DFT results

With DFT (PBEsol), we obtain for CdCuS2 (C2/m) a volume of 18.5 Å³/atom. With PET-OMat-S (machine-learned potential), we obtain for gallium vanadate (GaVO4) (Cmmm) a volume of 10.3 Å³/atom. Calculations on Fe7Co3Pd3Ni (P4mm) (+1.2% biaxial strain in the (001) plane) with DFT (PBE) yield a volume of 12.6 Å³/atom. With revPBE, we obtain for titanium dioxide (TiO2) (P3_221) a volume of 20.3 Å³/atom. Experiment gives TiO2 (P42/mnm) a volume of 10.41 Å³/atom (diffraction). Calculations on vanadium disulfide (VS2) (P-3m1) with PBE+D3(BJ) yield a volume of 16.0 Å³/atom. With DFT (PBEsol), we obtain for PdPt5Ge2Si (Amm2) (at a pressure of 3 GPa) a volume of 14.6 Å³/atom. Calculations on Sn2NiAg5 (Pmm2) (at a pressure of 9 GPa) with vdW-DF2 yield a volume of 18.8 Å³/atom. Calculations on Sn5CuNi4 (P4/m) with DFT (r2SCAN) yield a volume of 16.5 Å³/atom. With PBEsol+U, we obtain for cubic strontium titanate (Pm-3m) a volume of 11.9 Å³/atom. Measurements on SrTiO3 (Pm-3m) find a volume of 11.91 Å³/atom (diffraction). With DFT (PBEsol), we obtain for RuNiAl4 (I4/mmm) a volume of 15.9 Å³/atom. Calculations on Co2RuSi6 (P-3m1) (+2% biaxial strain parallel to (11-20)) with MACE-MPA-0 (machine-learned potential) yield a volume of 13.9 Å³/atom. Calculations on Al2Zn (I4/mmm) (at a pressure of 4 GPa) with DFT (PBE) yield a volume of 15.4 Å³/atom. Calculations on HfSiC2 (P6_3mc) (+1% biaxial strain parallel to (10-10)) with DFT (r2SCAN) yield a volume of 13.3 Å³/atom. With r2SCAN+D3(BJ), we obtain for ordered Ga0.75Al0.25N (P3m1) a volume of 11.3 Å³/atom. Calculations on Fe2Na2Ge2O7 (Ama2) with PBE+U yield a volume of 14.3 Å³/atom. Calculations on TaGaCa2O6 (I4/m) with SevenNet-l3i5+D3(BJ) (machine-learned potential) yield a volume of 11.7 Å³/atom. With DFT (PBE), we obtain for HfZr3O8 (Pmm2) (+1% biaxial strain in the (001) plane) a volume of 11.7 Å³/atom. With DFT (PBE), we obtain for ordered Hg0.6Zn0.2Cd0.2Se0.2Te0.8 (Cm) (+2.4% biaxial strain parallel to (010)) a volume of 34.9 Å³/atom. With r2SCAN+rVV10, we obtain for Al2TaTi (Pmmm) (at a pressure of 6 GPa) a volume of 15.6 Å³/atom. With r2SCAN+rVV10, we obtain for AlB2N3 (C2/m) (at a pressure of 1.5 GPa) a volume of 9.9 Å³/atom. With DFT (PBEsol), we obtain for ordered W0.75Mo0.25O3 (Pmm2) (+3% [001] uniaxial strain) a volume of 14.2 Å³/atom. Calculations on FeCo3 (Cmmm) (-2.4% biaxial strain in the (001) plane) with DFT (PBEsol) yield a volume of 10.3 Å³/atom. Calculations on ZrHf2Se5Te (Cm) with optB88-vdW yield a volume of 26.8 Å³/atom. With rSCAN, we obtain for SrGeCO (P3m1) a volume of 19.1 Å³/atom. With MACE-MPA-0 (machine-learned potential), we obtain for hafnium carbide (HfC) (P6_3/mmc) a volume of 14.2 Å³/atom. With GFN1-xTB (tight binding), we obtain for W3NbS2Se6 (P3m1) (+1.2% biaxial strain parallel to (0001)) a volume of 18.4 Å³/atom. With DFT (PBE), we obtain for ordered Ga0.5Al0.5N (P3m1) (-2.4% biaxial strain parallel to (11-20)) a volume of 10.8 Å³/atom. Calculations on silica (SiO2) (P2_13) (-1.2% [110] uniaxial strain) with non-SCC DFTB (tight binding) (remark: doubtful) yield a volume of 13.7 Å³/atom. In the lab, unstrained SiO2 (P213) shows a volume of 15.29 Å³/atom (diffraction). Calculations on α-PbO2-type germanium dioxide with DFT (PBE) yield a volume of 9.5 Å³/atom. Measurements on GeO2 (P42/mnm) find a volume of 9.26 Å³/atom (diffraction). Calculations on Sn4C3Ge (P-4m2) with PET-OMat-S (machine-learned potential) yield a volume of 19.3 Å³/atom. Calculations on CoCu2Al2 (R3m) (+2% biaxial strain in the (0001) plane) with PET-OMat-S (machine-learned potential) yield a volume of 13.4 Å³/atom. With CHGNet 0.3.0 (machine-learned potential), we obtain for Sn4Cu2AuCo (P3m1) (at a pressure of 4.5 GPa) a volume of 18.6 Å³/atom.